Simulation summary

rev-vdW-DF2 run on AlSbSe₄ [P2/m] finished: density = 5.333 g/cm3, nearest-neighbor distance averaged over all atoms = 2.608 Å, unit-cell edge length a = 6.345 Å, unit-cell edge length b = 3.750 Å, lattice parameter c = 6.517 Å, β angle of the conventional unit cell = 111.1 °
PBEsol+D3 run on Hg₂Mg₃Se₅ [R3m] finished: electron band mass = 0.06 mₑ
DFT (r2SCAN) run on Au₅Cu₄Bi [P3m1] finished: enthalpy of formation = 0.05 eV per atom
DFT-PBEsol run on Si2GeSn [P2/m], +1% biaxial strain in the (010) plane finished: cell volume per atom = 24.3 Å³ per atom
WC run on In2SSe2 [Immm] finished: cell volume per atom = 24.7 Å³ per atom
hybrid DFT (HSE06) run on Cu2CdGeS2Te2 [Fmm2], +1.5% uniaxial strain along [001], other dimensions held finished: calculated min. direct gap = 0.812 eV
DFT (LDA) run on In₂GaPBi₂ [I-4m2], cell parameters taken from In₂GaPSb₂ finished: Voigt–Reuss–Hill shear modulus = 22.82 GPa, E_Hill = 61.26 GPa, single-crystal elastic constant C11 = 98.42 GPa, single-crystal elastic constant C12 = 42.58 GPa, single-crystal elastic constant C13 = 54.03 GPa, single-crystal elastic constant C33 = 85.34 GPa
hybrid DFT (HSE06) run on Mn5Te4 [I4/m], spins ferromagnetic finished: calculated electronic band gap = 0.00 eV
hybrid DFT (HSE06) run on InGa₄P₂As₃ [Imm2] finished: unit-cell edge length a = 4.003 Å, unit-cell edge length b = 4.012 Å, lattice parameter c = 28.46 Å, density = 4.944 g/cm3, nearest-neighbor distance averaged over all atoms = 2.438 Å, minimum distance from Ga to its nearest neighbors = 2.393 Å
DFT-PBEsol run on Ni₃Ge₄ [R-3m] finished: cell volume per atom = 14.2 Å³ per atom
DFT-PBEsol run on AgHfBi₂Te₄ [P2/m], under an applied pressure of 2 GPa finished: calculated electronic band gap = 0.00 eV
DFT (LDA) run on SrPbGe₂O₆ [Fm-3m] finished: cell volume per atom = 11.0 Å³ per atom
hybrid DFT (HSE06) run on TaCr2MnO8 [Cm] finished: largest local spin magnetic moment μ_spin = 2.735 μ_B
hybrid DFT (HSE06) run on Ni₃CoInBi [P-6m2] finished: calculated electronic band gap = 0.00 eV
r²SCAN+D3(BJ) run on Hf₂VSe₄Te₂ [C2/m] finished: magnetic moment = 0.17 μB/atom
hybrid DFT (HSE06) run on Sc₄RuCu₂Zn [R-3m], cell parameters taken from Sc₄RuPd₂Zn finished: electronic density of states near the Fermi level (within about 0.2 eV) = 0.523 states/eV per atom
PET-OMAD-S (machine-learned potential) run on Bi (bismuth) [P6₃/mmc] finished: cell volume per atom = 30.0 Å³ per atom [experiment: Bi (R-3m): volume = 35.38 Å³/atom (diffraction)]
DFT (r2SCAN) run on PtCu₃Al [Imm2] finished: cell volume per atom = 12.7 Å³ per atom
r²SCAN+D3(BJ) run on SbB₂NAs₂ [Imm2] finished: cell volume per atom = 15.1 Å³ per atom
DFT-PBEsol run on Ge₆SSe₂Te₃ [C2/m], under an applied pressure of 1.5 GPa finished: cell volume per atom = 22.6 Å³ per atom
DFT-PBEsol run on Pb₃ZnHg₂Te₆ [Cmmm] finished: cell volume per atom = 29.5 Å³ per atom
DFT (LDA) run on Mn₄GaC₂As [P-6m2], under an applied pressure of 4.5 GPa finished: magnetic moment = 0.57 μB/atom
hybrid DFT (HSE06) run on Sr5Ag [P4/mmm], +2% biaxial strain in the (100) plane (remark: doubtful) finished: strain energy per atom = 4.016 meV per atom
DFT (r2SCAN) run on Ag₂O (silver(I) oxide) [P4₂/mnm] (remark: doubtful: the cell is unstable against strain in DFT) finished: single-crystal elastic constant C11 = 125.8 GPa, single-crystal elastic constant C12 = 123.0 GPa, single-crystal elastic constant C13 = 72.65 GPa, single-crystal elastic constant C33 = 109.6 GPa, single-crystal elastic constant C44 = -39.34 GPa